Computed values

Na2O (Fm-3m)
functional: HSE06
theoretical energy band gap: 3.4 eV

hexagonal Mo3TlTe3 (P6_3/m), -1.5% biaxial strain parallel to (10-10), zero out-of-plane strain
functional: PW91
theoretical energy band gap: 0.0 eV

cubic La2ScTiO6 (Fm-3m), in the La2ScAlO6 lattice
functional: PBE
theoretical energy band gap: 0.0 eV

ZrTi7N4 (Cm)
functional: PW91
theoretical energy band gap: 0.0 eV

cubic ZrPd (Pm-3m), in the TiPd lattice
functional: WC
theoretical energy band gap: 0.0 eV

trigonal ZnHgSSe (P3m1), under 1 GPa
functional: PBEsol
theoretical energy band gap: 0.2 eV

rhombohedral CaSiO3 (R-3c)
functional: PBE
theoretical energy band gap: 3.8 eV

monoclinic HfTi2V3N6 (C2/m), -2% uniaxial strain parallel to [001]
functional: r²SCAN
theoretical energy band gap: 0.0 eV

thortveitite-type In2Ge2O7 (C2/m)
functional: LDA
theoretical energy band gap: 1.9 eV
observed: band gap = 4.43 eV

LaBi3O8 (Cm), +4.5% biaxial strain in the (100) plane
functional: r²SCAN
theoretical energy band gap: 1.1 eV

trigonal NbSiC2 (P3m1), ε_biax = +1% in the (0001) plane
functional: PBEsol
theoretical energy band gap: 0.0 eV

orthorhombic In2GaTe3 (Immm)
functional: LAK
theoretical energy band gap: 0.0 eV

SnSi7 (P-43m)
functional: rSCAN
theoretical energy band gap: 0.4 eV

Nb4AsP3 (C2)
functional: r²SCAN+rVV10
theoretical energy band gap: 0.0 eV

tetragonal Hg3ZnTe4 (P-4m2), ε_biax = +2.4% in the (001) plane
functional: PBE
theoretical energy band gap: 0.0 eV

ZrTe2O8, atomically thin sheet
functional: revPBE
theoretical energy band gap: 2.6 eV

CdTiCl6, atomically thin sheet, ε_biax = +2.4% in plane
functional: HSE06
theoretical energy band gap: 3.4 eV

rhombohedral HfSiO4 (R-3m), ε_biax = +1.5% in the (0001) plane
functional: GW (G0W0 from PBE)
theoretical energy band gap: 7.0 eV
observed: unstrained HfSiO4 (amorphous): band gap = 6.0 eV

nitratine (NaNO3) (R-3c)
functional: HSE06@PBE
theoretical energy band gap: 5.2 eV

hexagonal Sc2In (P6_3/mmc)
functional: AM05
theoretical energy band gap: 0.0 eV

rhombohedral LiSbS3 (R3c)
functional: r²SCAN
theoretical energy band gap: 0.7 eV

trigonal ScInN2 (P3m1), ε_biax = -0.75% in the (0001) plane
functional: B3LYP
theoretical energy band gap: 3.0 eV

lonsdaleite (C) (P6_3/mmc), ε_biax = +2% in the (0001) plane
functional: rSCAN
theoretical energy band gap: 3.7 eV
observed: unstrained C (phase not stated): band gap = 5.4 eV

GeBi2Te4, atomically thin sheet, ε_biax = +2% in plane
functional: revPBE
theoretical energy band gap: 0.2 eV

rhombohedral Mg2AsBr (R3m), under 6 GPa
functional: vdW-DF-cx
theoretical energy band gap: 0.4 eV

orthorhombic Hf3ZrO8 (Amm2), +0.8% uniaxial strain parallel to [100]
functional: PBEsol
theoretical energy band gap: 4.3 eV

orthorhombic In3GaAs4 (Amm2), under 6 GPa
functional: PBE+D3(BJ)
theoretical energy band gap: 0.0 eV
observed: In0.75Ga0.25As (alloy, F-43m) at ambient pressure: band gap = 0.57 eV (12 K, band-to-band photoluminescence peak)

Zr3Si3N8 (P-6), +0.8% biaxial strain in the (0001) plane
functional: HSE06@PBE
theoretical energy band gap: 3.3 eV

orthorhombic Sb2Al2P3As (Amm2)
functional: HSE03
theoretical energy band gap: 0.0 eV

trigonal BaSnCO (P3m1), under 2 GPa
functional: PBEsol
theoretical energy band gap: 0.2 eV

P2Se3, sheet, -1% uniaxial strain in its plane, at right angles to a shortest lattice vector
functional: r²SCAN
theoretical energy band gap: 2.1 eV

tetragonal Fe7CoNi6 (P4/mmm), +2.4% uniaxial strain parallel to [001]
functional: LDA (VWN)
theoretical energy band gap: 0.0 eV